Simulation summary

Ni-Cu-Al compound Ni2CuAl3 (Cmmm) | DFT-HSE06 | formation energy per atom: -0.57 eV per atom
B2 LuPd | DFT-PBEsol | density ρ: 11.97 g/cm³ | average nearest-neighbor distance ⟨dNN⟩: 2.938 Å | lattice parameter a: 3.392 Å | average Lu-site bond length (8 nearest neighbors): 2.938 Å [observed: a = 3.422 Å (diffraction)]
BaSrS2O6 (R-3) | DFT-r2SCAN (remark: without LO-TO splitting) | highest phonon wavenumber at q = 0 (without LO–TO splitting): 964 cm-1
Zr-Zn-Al compound Zr2ZnAl (I4/mmm) | DFT-r2SCAN | formation energy per atom: -0.39 eV per atom
magnesium cobalt germanide MgCoGe (P4/nmm), (001) plane strained biaxially by +0.75% | HISS | lowest q = 0 optical phonon frequency ν_opt (minus sign if imaginary): 157.9 cm-1
eta-Mn3N2, (001) plane strained biaxially by +3% | DFT-HSE06 | computed electronic band gap: 0.00 eV
Sr-Ag-Al compound Sr2AgAl (Fm-3m) | HSEsol | average DOS within approximately ±0.2 eV of the Fermi level: 0.670 states/eV per atom | average Fermi velocity: 5.418 10⁵ m/s
4H-SnS2 | PET-MAD-S 1.6+D3(BJ) (machine-learned potential) | atomic volume: 22.9 Å3/atom
BiSb3P4O4 (P1) | rVV10 | harmonic mean of the directional hole effective masses: 0.247 m_0 | Hill shear modulus: 18.85 GPa | VRH Young's modulus: 47.41 GPa | Poisson's ratio (Voigt–Reuss–Hill average): 0.258 | longitudinal wave velocity of the polycrystalline aggregate: 3.430 km/s
In3GaAlP5 (Cm), at 4 GPa | vdW-DF3-opt2 | computed direct band gap: 1.282 eV
IrNi2InC (P4/mmm) | MACE-MPA-0 (machine-learned potential) | atomic volume: 12.5 Å3/atom
W-Rh compound WRh (Pmma), (010) plane strained biaxially by +2.4%, remaining dimensions unchanged | PET-OMat-S (machine-learned potential) (remark: without LO-TO splitting) | highest phonon wavenumber at q = 0 (without LO–TO splitting): 176 cm-1